{"formula": "tin copper oxide Sn3CuO4", "sg": "Amm2, #38", "xc": "r²SCAN+rVV10", "density [g/cm³]": 5.939, "mean distance to the nearest neighbour [Å]": 2.053, "lattice constant a [Å]": 3.914, "lattice constant b [Å]": 7.257, "lattice constant c [Å]": 9.522, "mean distance from the Cu site to its 4 nearest neighbours [Å]": 1.939}
{"formula": "zinc scandium tin nitride ZnSc2SnN4", "sg": "I-4, #82", "xc": "DFT (PBEsol)", "remark": "doubtful", "hole mass (harmonic mean over directions) [m_e]": 2.145}
{"formula": "Ni2In intermetallic", "sg": "Fd-3m, #227", "xc": "MACE-MPA-0 (machine-learned potential)", "lowest optical phonon at the zone centre (negative if imaginary) [cm⁻¹]": 31.71}
{"formula": "Fr2CsH3", "sg": "I4/mmm", "xc": "DD-r²SCANH", "calculated smallest direct gap [eV]": 4.211}
{"formula": "Zr2CO", "sg": "R-3m", "case": "+1% uniaxial strain along [0001]", "xc": "SevenNet-0 (machine-learned potential)", "energy relative to the unstrained cell [meV/atom]": 0.749, "uniaxial stress, positive in tension [GPa]": 1.935}
{"formula": "ZrAu intermetallic", "sg": "P4/nmm, #129", "xc": "DFT (PBEsol)", "volume [Å³/atom]": 19.3}
{"formula": "ordered In0.8Ga0.2As", "sg": "I-4, #82", "xc": "PET-MAD-S 1.6 (machine-learned potential)", "volume [Å³/atom]": 27.2}
{"formula": "Be2Cd2SeS3", "sg": "Pm, #6", "xc": "DFT (PBEsol)", "formation energy [eV/atom]": -0.77}
{"formula": "barium strontium palladium arsenide BaSrPd2As2", "sg": "P-3m1, #164", "xc": "r²SCAN+SOC", "formation energy [eV/atom]": -1.08}
{"formula": "Mn2CoAl intermetallic", "sg": "F-43m, #216", "case": "+1% uniaxial strain along [001]", "xc": "r2SCAN meta-GGA", "volume [Å³/atom]": 12.9}
{"formula": "Na2CaSnSTe3", "sg": "Cm", "xc": "vdW-DF", "remark": "doubtful: it includes the strain energy of another functional's geometry", "formation energy [eV/atom]": -0.93}
{"formula": "C3A", "sg": "I4/mmm, #139", "observed": "Ca3Al2O6 (Pa-3): Young's modulus 145 GPa", "xc": "rigid-ion Morse (force field)", "shear modulus (Hill average) [GPa]": 45.83, "Young's modulus (Hill average) [GPa]": 124.8, "elastic constant C11 [GPa]": 197.1, "elastic constant C12 [GPa]": 190.0, "elastic constant C13 [GPa]": 80.42, "elastic constant C33 [GPa]": 264.6}
{"formula": "Mg2PbGeP4", "sg": "I-4, #82", "xc": "r2SCAN meta-GGA", "remark": "without LO-TO splitting", "highest zone-center phonon [cm-1]": 379}
{"formula": "LuIr", "sg": "P63/mmc", "case": "+1.2% uniaxial strain along [0001]", "observed": "unstrained LuIr (Pm-3m): volume 18.46 Å³/atom (diffraction)", "xc": "HSE12s", "volume [Å³/atom]": 21.4}
{"formula": "YRuGa5 intermetallic", "sg": "P4/mmm, #123", "xc": "HSE06 hybrid DFT", "density of states within about 0.2 eV of the Fermi level [states/eV per atom]": 0.260, "shear modulus (Hill average) [GPa]": 56.13, "Young's modulus (Hill average) [GPa]": 140.9, "elastic constant C11 [GPa]": 181.7, "elastic constant C12 [GPa]": 30.68, "elastic constant C13 [GPa]": 67.32}
{"formula": "NaZr2PTe2", "sg": "R-3m, #166", "xc": "HSE06 hybrid DFT", "calculated band gap [eV]": 0.00}
{"formula": "NaSbSe2", "sg": "R-3m, #166", "case": "+1.5% biaxial strain in the (11-20) plane", "observed": "unstrained NaSbSe2 (Fm-3m): band gap 1.3 eV (298 K, approximate)", "xc": "DFT (PBEsol)", "calculated smallest direct gap [eV]": 0.923}
{"formula": "TiRu5Si4", "sg": "P4/mmm", "xc": "DFT (PBEsol)", "formation energy [eV/atom]": -0.73}
{"formula": "ZnCrP2O7", "sg": "P1, #1", "xc": "r2SCAN meta-GGA", "largest spin moment on one atom [μB]": 3.352}
{"formula": "zinc-blende MgSe", "sg": "F-43m", "case": "+1.6% biaxial strain in the (001) plane, other dimensions held", "observed": "unstrained MgSe (zinc blende, F-43m): band gap 4.05 eV (300 K)", "xc": "DD-r²SCANH", "calculated band gap [eV]": 4.28}
{"formula": "indium gallium aluminum nitride InGa2Al3N6", "sg": "P3m1, #156", "xc": "DFT-LDA", "calculated smallest direct gap [eV]": 1.357}
{"formula": "beta1-Cu3Al", "case": "+1.5% uniaxial strain along [111], other dimensions held", "xc": "r2SCAN meta-GGA", "density of states within about 0.2 eV of the Fermi level [states/eV per atom]": 0.258, "mean Fermi velocity [10⁵ m/s]": 12.16, "energy relative to the unstrained cell [meV/atom]": 2.502, "uniaxial stress, positive in tension [GPa]": 4.371}
{"formula": "Li2GeSe3", "sg": "Imm2, #44", "xc": "HSE06 hybrid DFT", "volume [Å³/atom]": 23.6}
{"formula": "MgLaNS", "sg": "P4/mmm, #123", "xc": "TASK", "electron effective mass [m_e]": 0.40}
{"formula": "ordered Mg0.5Zn0.5Se", "sg": "P3m1, #156", "case": "at 4.5 GPa", "xc": "MVS", "calculated smallest direct gap [eV]": 3.406}
{"formula": "Cd2SnSiSb4", "sg": "I-4, #82", "xc": "r2SCAN meta-GGA", "volume [Å³/atom]": 32.6}
{"formula": "copper nickel aluminum phosphide CuNi4AlP", "sg": "P4/mmm, #123", "xc": "HSE06 hybrid DFT", "density of states within about 0.2 eV of the Fermi level [states/eV per atom]": 0.334}
{"formula": "MgSc2CSb", "sg": "P4/mmm, #123", "xc": "SevenNet-0 (machine-learned potential)", "shear modulus (Hill average) [GPa]": 36.47, "Young's modulus (Hill average) [GPa]": 96.68, "elastic constant C11 [GPa]": 158.2, "elastic constant C12 [GPa]": 53.94, "elastic constant C13 [GPa]": 68.13, "elastic constant C33 [GPa]": 133.9}
{"formula": "Cu2In2Te3S", "sg": "C2, #5", "xc": "DFT-LDA", "formation energy [eV/atom]": -0.31}
{"formula": "ordered W0.5Mo0.5Pt", "sg": "Pmm2, #25", "xc": "MACE-MPA-0 (machine-learned potential)", "volume [Å³/atom]": 15.3}
{"formula": "cesium vanadium bromide CsVBr6", "sg": "C2/m, #12", "xc": "PBEsol+DMFT", "largest lasting moment of a d shell in the paramagnet [μB]": 0.076, "largest instantaneous moment of a d shell [μB]": 1.648}
{"formula": "4H-zinc(II) sulfide", "observed": "band gap 3.85 eV (4H)", "xc": "WC", "calculated band gap [eV]": 2.01}